Calculated properties

We ran DFT (PBEsol) on TaNbN2 [Imm2] and found that its first-shell N bond distance (max.) is 2.262 angstrom.

We ran vdW-DF-cx on scandium bismuthide [P213] and found that its density of states within about 0.2 eV of the Fermi energy is 0.727 states/eV per atom.

We ran DFT (PBEsol) on delafossite copper indium oxide (shear strain of +3.38% between the [0001] and [11-20] directions) (remark: doubtful) and found that its directionally averaged hole effective mass (harmonic mean) is 3.040 mₑ.

We ran MACE-MPA-0 (machine-learned potential) on Cu3Ag [P63/mmc] and found that its volume per atom is 13.6 Å³ per atom.

We ran r2SCAN+rVV10 on rhenium ditelluride [P63/mmc] and found that its unit cell dimension a is 3.687 angstrom, its unit-cell parameter c is 13.46 angstrom, its ρ is 9.250 g cm⁻³ and its average nearest-neighbor distance is 2.691 angstrom. Measurements on ReTe2 (orthorhombic, Pbca) find a density of 9.712 g/cm³ (X-ray density).

We ran SevenNet-0 (machine-learned potential) on Co2Cu4Al9 [P-3m1] (remark: without LO-TO splitting) and found that its maximum zone-center phonon frequency (no LO-TO splitting) is 331 cm⁻¹.

We ran hybrid DFT (HSE06) on Pb5CdSeTe5 [P3m1] and found that its calculated energy band gap is 1.11 eV.

When RbCdCO3F [P-6m2] is calculated with DFT (r2SCAN), the E_form is -1.90 eV per atom.

We ran DFT (r2SCAN) on RbNa2Cu3P2 [R-3m] and found that its Voigt–Reuss–Hill shear modulus is 22.04 GPa, its Young's modulus (Voigt–Reuss–Hill average) is 54.74 GPa, its elastic stiffness c11 is 64.53 GPa, its elastic stiffness c12 is 21.58 GPa and its elastic stiffness c13 is 25.44 GPa.

When Y2OsPt3Si4 [P-4m2] (-2.4% biaxial strain in the (001) plane) is calculated with DFT (r2SCAN), the unit cell dimension a is 4.028 angstrom, the unit-cell parameter c is 10.19 angstrom, the ρ is 10.71 g cm⁻³, the average nearest-neighbor distance is 2.552 angstrom, the minimum distance from Si to its nearest neighbors is 2.413 angstrom and the first-shell Si bond distance (max.) is 2.421 angstrom.

We ran hybrid DFT (HSE06) on Li2PbMnCl6 [P-1] (spins parallel) and found that its net spin moment is 0.50 Bohr magnetons per atom.

We ran vdW-DF-cx on C4Cl3CoO4Si [R3] (+1.5% uniaxial deformation along [11-20]) and found that its calculated energy band gap is 3.83 eV.

When carbon dioxide [P42/mnm] is calculated with PBEsol+D3, the volume per atom is 13.1 Å³ per atom. Experimentally, CO2 (Pa-3) has a volume of 14.82 Å³/atom (150 K, diffraction).

We ran revTPSS on Fe2CoPt2Ni3 [Pmmm] (under an applied pressure of 16 GPa) and found that its density of states within about 0.2 eV of the Fermi energy is 0.567 states/eV per atom, its spin polarisation in the vicinity of the Fermi level is -39.61 % and its maximum spin magnetic moment on a single atom is 2.935 μ_B.

We ran DFT (r2SCAN) on Y5O7 [C2/m] (uniaxial [010] strain of +4.5%, laterally clamped) and found that its density of states within about 0.4 eV of the Fermi energy is 0.168 states/eV per atom, its total energy per atom referenced to zero strain is 23.07 meV atom⁻¹ and its σ (uniaxial, tension positive) is 11.45 GPa.

When CoCu15 [P-6m2] is calculated with SevenNet-0 (machine-learned potential), the elastic stiffness c44 is 38.54 GPa, the Hill-averaged Poisson ratio is 0.368, the polycrystalline longitudinal sound velocity is 4.713 km s⁻¹, the polycrystalline transverse sound velocity is 2.156 km s⁻¹ and the Debye temperature derived from elastic moduli is 317.7 K.

We ran DFT (PBEsol) on RbCN [Pmmn] and found that its volume per atom is 25.6 Å³ per atom.

When NdPd2Sn2 [I4/mmm] is calculated with MACE-MPA-0 (machine-learned potential), the volume per atom is 23.1 Å³ per atom.

We ran DFT (LDA) on KAuS2 [Cmcm] and found that its calculated minimum direct energy gap is 1.148 eV.

We ran DFT (PBEsol) on Na2ScSbTe4 [P2/m] and found that its polycrystalline transverse sound velocity is 1.952 km s⁻¹ and its Debye temperature derived from elastic moduli is 208.8 K.

We ran DFT (r2SCAN) on Y3Co3Ge [Cmcm] and found that its compression modulus is 98 GPa.

We ran PET-OMat-S (machine-learned potential) on Ta5Cr4 [I4/mmm] and found that its E_form is 0.02 eV per atom.

When ZrSiSe4 [I41/a] is calculated with SevenNet-l3i5 (machine-learned potential), the lowest optical phonon frequency at Γ (imaginary shown as negative) is 52.96 cm⁻¹.

We ran DFT (PBEsol) on FeCo3 [Pmmn] and found that its first-shell Co bond distance (max.) is 2.484 angstrom.

When FeRhPtAu5 [Pmm2] is calculated with DFT (r2SCAN), the polycrystalline longitudinal sound velocity is 3.592 km s⁻¹, the polycrystalline transverse sound velocity is 1.452 km s⁻¹ and the Debye temperature derived from elastic moduli is 193.3 K.

We ran DFT (r2SCAN) on Co2Ag2CuNi [C2/m] and found that its volume per atom is 13.2 Å³ per atom.

When NbWCr2 [Fm-3m] is calculated with DFT (PBEsol), the volume per atom is 13.8 Å³ per atom.

When CrAu4 [I4/m] (120° spin spiral) is calculated with hybrid DFT (HSE06), the calculated energy band gap is 0.00 eV.

We ran DFT (r2SCAN) on Fe2Co9Cu [P4/mmm] and found that its volume per atom is 11.1 Å³ per atom.

When V4Pd3Pt [Fmm2] is calculated with MACE-MPA-0 (machine-learned potential), the compression modulus is 170 GPa.

We ran revTPSS on θ-TaN [P-6m2] (-2.4% biaxial strain in the (10-10) plane) and found that its density of states within about 0.2 eV of the Fermi energy is 0.028 states/eV per atom.

We ran DFT (PBEsol) on Fe5Co4Pt [P4/mmm] (+1.2% uniaxial deformation along [001]) and found that its density of states within about 0.2 eV of the Fermi energy is 0.774 states/eV per atom, its spin polarisation in the vicinity of the Fermi level is -57.41 %, its maximum spin magnetic moment on a single atom is 2.787 μ_B, its total energy per atom referenced to zero strain is 0.609 meV atom⁻¹ and its σ (uniaxial, tension positive) is 1.417 GPa.